Simulation summary

formula & symmetry & case & method & volume [Å³ per atom] & experiment \\
\hline
GaAcBaO4 & I4mm, no. 107 & - & r2SCAN & 14.7 & - \\
Ba2Te2SeS & P1, no. 1 & -1.2% equibiaxial strain in (001) & PET-OMat-S (machine-learned potential) & 37.3 & - \\
zinc(II) oxide & - & -0.5% [1-100] uniaxial strain & rigid-ion Morse (force field) & 11.6 & unstrained ZnO (P63mc): volume 11.90 Å³/atom (298 K, diffraction) \\
ZrCaN2 & R-3m, no. 166 & at p = 4.5 GPa & PET-OMat-S (machine-learned potential) & 13.1 & - \\
SnGe2Si5 & P3m1, no. 156 & - & vdW-DF-cx & 22.5 & - \\
HfWGaC & P-3m1 & - & PET-OMAD-S (machine-learned potential) & 14.4 & - \\
rutile hafnia & P42/mnm, no. 136 & - & HSE06 & 12.4 & HfO2 (P21/c): volume 11.53 Å³/atom (diffraction) \\
CuTiGe & P-62m, no. 189 & - & r2SCAN-L & 14.5 & - \\
Ba2Ga3Si & P6/mmm & -1% biaxial strain in the (11-20) plane & r2SCAN & 27.4 & - \\
PdCs2S2 & Immm, no. 71 & - & r2SCAN & 29.4 & - \\
Pd6YSb & P4/mmm, no. 123 & - & HSE06 & 16.6 & - \\
Au2Ag3Ca & Imm2, no. 44 & - & r2SCAN & 19.8 & - \\